When alpha-Si3N4 [P31c] (-0.8% biaxial strain in the (10-10) plane) is calculated with GFN1-xTB (tight binding), the calculated VBM–CBM gap is 4.72 eV. In experiments on unstrained Si3N4 (P31c), the optical gap is 5.6 eV (powder, diffuse reflectance edge).
When TiMoN₂ [Pmm2, No. 25] is calculated with PBEsol, the first-shell N bond distance (max.) is 2.154 Å.
We ran r2SCAN on MgSnO₂ [P4mm, No. 99] and found that its calculated VBM–CBM gap is 1.74 eV.
We ran LAK on LiFePO₄ [Pnma, No. 62] (biaxial ε_∥ = +1%, (001) plane) and found that its highest spin moment of any atom is 3.681 Bohr magnetons. In experiments on unstrained LiFePO4 (olivine, orthorhombic, Pnma), the ordered moment is 4.09 μB (for Fe, quoted from earlier work).
We ran PBEsol on TiTaAl2 [Amm2] (+2% biaxial strain in the (010) plane) and found that its a is 2.857 Å, its b is 5.548 Å, its c is 25.09 Å, its crystallographic density D_x is 7.084 g cm⁻³, its mean distance to the closest neighbouring atom is 2.772 Å and its min. Al–1NN distance is 2.767 Å.
We ran PBE on TaSiC₂ [P3m1, No. 156] and found that its electronic density of states near the Fermi level (within about 0.2 eV) is 0.221 states/eV per atom.
We ran r2SCAN on fcc Ni and found that its B_0 is 220 GPa. In experiments on it, the bulk modulus is 176 GPa (fcc, polycrystal).
We ran LDA on ordered Hg₀.₅Zn₀.₅Se [P3m1, No. 156] (remark: doubtful) and found that its elastic constant C44 is 17.93 GPa, its Hill-averaged Poisson ratio is 0.356, its longitudinal acoustic velocity (polycrystalline average) is 3.522 km/s, its shear sound speed (polycrystalline) is 1.667 km/s and its elastic-constant Debye temperature T_D is 191.4 K.
When TaHf₄C₂N₃ [R3̄m, No. 166] (biaxial ε_∥ = +0.8%, (0001) plane) is calculated with TPSS, the electronic density of states near the Fermi level (within about 0.2 eV) is 0.282 states/eV per atom.
When Mg₂Co₃Cu₃C₂ [P4̄m2, No. 115] (2.5 GPa) is calculated with WC, the electronic density of states near the Fermi level (within about 0.2 eV) is 0.596 states/eV per atom.
We ran GFN1-xTB (tight binding) on ordered Ge₀.₇₅Si₀.₂₅ [P3m1, No. 156] (biaxial ε_∥ = -4.5%, (0001) plane) and found that its V/N is 22.3 Å3/atom.
When a two-dimensional crystal of VTe₂ (in the MoTe₂ lattice) is calculated with HSE06, the magnetization M is 0.33 Bohr magnetons per atom.
We ran PET-OMAD-S (machine-learned potential) on Al₂NP [R3m, No. 160] ([11̄00] axis strained uniaxially by -0.5%) and found that its V/N is 14.9 Å3/atom.
We ran PBE on AgCd2CCl [Imma] (Ima2 order) and found that its formation energy is 0.27 eV per atom.
When CrFeO₃ [R3c, No. 161] is calculated with PET-OMat-S (machine-learned potential), the V/N is 10.4 Å3/atom.
We ran LDA on VZrC₂ [P4/mmm, No. 123] and found that its electronic density of states near the Fermi level (within about 0.2 eV) is 0.492 states/eV per atom and its mean magnitude of the group velocity on the Fermi surface is 3.907 10⁵ m/s.